First-principles data

As measured, VO2 (C2/m) has a band gap of 0.6 eV (give or take 0.1, in a phase that strain holds, at an unstated temperature, by infrared spectroscopy and ellipsometry, on a twinned crystal). When O2V(B) (+2% biaxial strain in (100), no Poisson relaxation) is calculated with DFT (PBE), the computed band gap is 0.00 eV.
We ran PET-OMat-S (machine-learned potential) on CsNaNbSe2 in P3m1, trigonal and found that its volume is 29.5 Å³/atom.
When Al2Ni3 in P4/mmm, tetragonal (ε_biax = +2.25% in the (001) plane) is calculated with DFT (PBEsol), the lattice constant a is 2.943 Å, the lattice constant c is 13.45 Å, the density is 6.559 g/cm³, the mean distance to the nearest neighbour is 2.464 Å, the shortest distance from Al to its first shell of neighbours is 2.440 Å and the longest distance from Al to its first shell of neighbours is 2.943 Å.
When ordered Hf0.5Zr0.5N in P4/mmm, tetragonal is calculated with DFT-LDA (remark: without LO-TO splitting), the top optical phonon is 539 cm-1.
We ran LDA (VWN) on Be2BiCl in P3m1 (remark: doubtful) and found that its mean Fermi velocity is 3.677 10⁵ m/s.
In experiments on unstrained O2Si (P42/mnm), the optical gap is 8.75 eV (single crystal, 290 K, optical absorption threshold). We ran optB88-vdW on O2Si in Pna21, orthorhombic ([001] axis strained uniaxially by -0.8%) and found that its computed smallest direct gap is 6.017 eV.
When Sr2HfZrO6 in P4/mmm is calculated with SevenNet-0 (machine-learned potential), the volume is 14.5 Å³/atom.
We ran DFT-LDA on FeMoP2 in P-3m1, trigonal and found that its density of states within about 0.2 eV of the Fermi level is 0.638 states/eV per atom and its mean Fermi velocity is 3.009 10⁵ m/s.
When ordered Mg0.5Cd0.5Te in P-4m2, tetragonal is calculated with DFT (PBEsol), the volume is 34.4 Å³/atom.
When ordered Sn0.25Ge0.75 in P-4m2, tetragonal (P-4m2-type ordering) is calculated with DFT (PBE), the volume is 26.9 Å³/atom.
When N3TaW2 in P-6m2, hexagonal ([0001] axis strained uniaxially by +2%) is calculated with DFT (PBEsol), the density of states within about 0.4 eV of the Fermi level is 0.390 states/eV per atom, the energy relative to the unstrained cell is 8.292 meV/atom and the uniaxial stress, positive in tension is 12.70 GPa.
When ordered Ge0.5Si0.5O2 in C2, monoclinic (ε_biax = -1.2% in the (001) plane) is calculated with DFT (PBE), the computed smallest direct gap is 4.227 eV.
We ran DFT (PBE) on ReCu in P4/mmm (on the lattice of TaCu) and found that its computed band gap is 0.00 eV.
When Co3Mn in Pm-3m, cubic (at the lattice parameters of TiCo3) is calculated with DFT (PBE), the lowest optical phonon at the zone centre (negative if imaginary) is 164.0 cm⁻¹.
We ran DFT (PBEsol) on SnSi2 in I-4m2 and found that its volume is 24.4 Å³/atom.
We ran PET-OMAD-S+D3(BJ) (machine-learned potential) on MoSTe in R3m (+3% biaxial strain in the (0001) plane, other dimensions held) and found that its energy relative to the unstrained cell is 26.01 meV/atom and its mean in-plane stress, positive in tension is 6.768 GPa.